Calculated properties

formula & space group & system & method & remark & volume [Å³/atom] & experiment \\
\hline
Ca3In6Bi2Sb & C2/m & - & PET-OMat-S (machine-learned potential) & - & 28.5 & - \\
monoclinic arsenic triselenide & - & - & MACE-MPA-0+D3(BJ) (machine-learned potential) & doubtful: it relaxed to a cell whose proportions differ from the given one's by over 8% & 25.6 & volume 25.93 Å³/atom (diffraction) \\
Ta2WMoP4 & Pmm2 & - & DFT-PBEsol & - & 14.8 & - \\
Ba3Ca4Sn4Sr & Pm & - & hybrid DFT (HSE06) & - & 37.6 & - \\
Si6V2W & C222 & - & mBEEF & - & 12.6 & - \\
MoP3TaV & Cm & - & PET-MAD-S 1.6 (machine-learned potential) & - & 14.5 & - \\
Se6TaTe2Ti3 & P2/m & - & rev-vdW-DF2 & - & 23.6 & - \\
ordered Mg0.5Cd0.5Se & P-4m2 & (001)-plane biaxial strain: -3.6% & TM & - & 26.6 & - \\
CuNa2S4Ta & I-42m & - & PET-OMat-S (machine-learned potential) & - & 24.5 & - \\
Nb8Ni3Ru & C2/m & (001)-plane biaxial strain: -2% & DFT-PBEsol & - & 15.1 & - \\
germanium diselenide (GeSe2) & C2221 & - & SevenNet-l3i5+D3(BJ) (machine-learned potential) & - & 28.9 & - \\
PtTe2Ti6 & P-62m & - & DFT-PBEsol & - & 17.6 & - \\
FeSeS & Pmn21 & - & DFT-PBEsol & - & 14.4 & - \\
Ba3SrCaO5 & Cm & - & vdW-DF3-opt2 & - & 19.0 & - \\
AgPt5Ta2 & P4/mmm & - & DFT (r2SCAN) & - & 15.7 & - \\
rocksalt strontium oxide & Fm-3m & ε_[110] = +0.5%, uniaxial & DFT-PBEsol & - & 16.8 & unstrained SrO (Fm-3m): volume 14.99 Å³/atom (diffraction) \\